Calculated properties

At the RPBE level, InAu2N in P4/mmm shows a volume of 24.7 Å³/atom. At the DFT (PBE) level, MnSe in R$\bar{3}$m, No. 166 shows a volume of 19.7 Å³/atom. In experiments on MnSe (P63mc), the volume is 24.70 Å³/atom (diffraction). At the Stillinger-Weber (force field) level, ordered HgSe$_{0.75}$Te$_{0.25}$ in Cm, No. 8 shows a volume of 29.5 Å³/atom. At the MACE-MPA-0 (machine-learned potential) level, PbSiGe$_2$ in P3m1, No. 156 ((11$\bar{2}$0) biaxial strain, ε = -3%) shows a volume of 25.8 Å³/atom. According to MACE-MPA-0 (machine-learned potential), ordered Mg$_{0.5}$Cd$_{0.5}$S in R3m, No. 160 ((10$\bar{1}$0) biaxial strain, ε = -3%) has a volume of 24.0 Å³/atom. According to PET-OMat-S (machine-learned potential), orthorhombic Sr₂CdWO₆ (strontium cadmium tungsten oxide) in Pmmn, No. 59 has a volume of 14.7 Å³/atom. At the PET-OMAD-S (machine-learned potential) level, FeB-type ZrSi shows a volume of 17.3 Å³/atom. Experimentally, it has a volume of 17.41 Å³/atom (diffraction). At the DFT (PBE) level, MgIn$_2$GeO$_6$ in P$\bar{6}$m2, No. 187 shows a volume of 12.5 Å³/atom.